Q: What does HSE give for Nb2Ru3Sn2 (space group R3m)?
A: The lattice constant a is 4.416 Å, the lattice constant c is 21.41 Å, the density is 10.01 g/cm³ and the mean distance to the nearest neighbour is 2.657 Å.

Q: What does GGA-PBEsol give for Ge3Si3N8 (space group R3) (-1.5% biaxial strain in the (0001) plane) (remark: without LO-TO splitting)?
A: The top optical phonon is 926 cm-1.

Task: estimate the r²SCAN result for BaAs2O6 (space group C2/c, #15).
Answer: volume 14.2 Å³/atom

Task: estimate the GGA-PBEsol result for Zr3As (space group I-4, #82) (at the lattice parameters of Zr3Sb).
Answer: density of states within about 0.4 eV of the Fermi level 0.913 states/eV per atom

Q: What does r²SCAN give for Y2LuHf3Ir6 (space group Immm, #71)?
A: The energy of formation is -0.90 eV/atom.

Q: What does PET-OMAD-S (machine-learned potential) give for ScPt7 (space group Fm-3m, #225)?
A: The bulk modulus is 244 GPa.

Task: estimate the r²SCAN result for LaPt4CuGa2 (space group R-3m).
Answer: volume 17.4 Å³/atom

Q: What does MACE-MPA-0 (machine-learned potential) give for Na4CdZnSn2 (space group C2/m, #12)?
A: The volume is 28.0 Å³/atom.

Task: estimate the LDA result for ferroelectric LiNbO3 (space group R3c, #161).
Answer: calculated smallest direct gap 3.472 eV
Measurements on LiNbO3 (R3c) find a smallest direct gap of 4.3 eV (single crystal, 298 K, direct transition).

Task: estimate the r²SCAN result for NbVN2 (space group Pmm2, #25) (uniaxially strained by +1.5% along [010]).
Answer: longest distance from N to its first shell of neighbours 2.187 Å and mean transverse strain -0.284 %

Q: What does vdW-DF-cx give for VNb2ZrSi4 (space group Pmmm, #47) (P = 12 GPa)?
A: The calculated band gap is 0.00 eV.

Task: estimate the GGA-PBEsol result for Fe2Cu4InGa (space group P4/mmm, #123) (at the lattice parameters of Fe2Rh4InGa).
Answer: net moment 0.71 μB/atom

Task: estimate the SCAN result for Nb2CSb MAX phase (remark: doubtful: it includes the strain energy of another functional's geometry).
Answer: energy of formation -0.48 eV/atom

Task: estimate the DD-PBE0 result for MgAl2GeO6 (space group R3, #146).
Answer: calculated band gap 7.56 eV

Q: What does r²SCAN give for CeBiTe (space group P4/nmm, #129)?
A: The net moment is 0.32 μB/atom.

Q: What does LDA give for Cu3Ga (space group Fm-3m) (on the lattice of Co3Ga)?
A: The calculated band gap is 0.00 eV.

Q: What does r2SCAN+D3(BJ) give for SbAs5S3Se6 (space group Cm, #8) (uniaxially strained by -1.5% along [100])?
A: The lattice constant a is 6.433 Å, the lattice constant b is 11.34 Å, the lattice constant c is 9.639 Å, the density is 5.157 g/cm³, the mean distance to the nearest neighbour is 2.572 Å and the shortest distance from S to its first shell of neighbours is 2.633 Å.

Task: estimate the GGA-PBEsol result for CdS (space group R3m, #160) (uniaxially strained by +1.5% along [1-100]).
Answer: volume 24.9 Å³/atom
Experimentally, unstrained CdS (F-43m) has a volume of 24.81 Å³/atom (diffraction).

Task: estimate the r²SCAN result for Y2TiCu6 (space group P6/mmm, #191) (remark: doubtful).
Answer: density of states within about 0.2 eV of the Fermi level 0.853 states/eV per atom

Q: What does r2SCAN+D3(BJ)-ATM give for Hf3NbO8 (space group Cmmm) (+1% uniaxial strain along [001]) (remark: doubtful: a missing or small moment may come from starting with too little spin, or none)?
A: The density of states within about 0.4 eV of the Fermi level is 0.408 states/eV per atom.

Q: What does LDA give for CO2 (space group Fm-3m, #225)?
A: The density of states within about 0.2 eV of the Fermi level is 0.556 states/eV per atom, the mean Fermi velocity is 4.148 10⁵ m/s and the energy relative to the P42/mnm structure is 3364 meV/atom.

Q: What does r²SCAN give for Ce2Ru2Al2C (space group C2/m) (-1.5% uniaxial strain along [100], other dimensions held)?
A: The calculated band gap is 0.00 eV.

Q: What does GGA-PBEsol give for Ta4WC4 (space group I4/m)?
A: The volume is 11.7 Å³/atom.

Task: estimate the HSE result for RbAlSbH (space group P63mc).
Answer: bulk modulus 28 GPa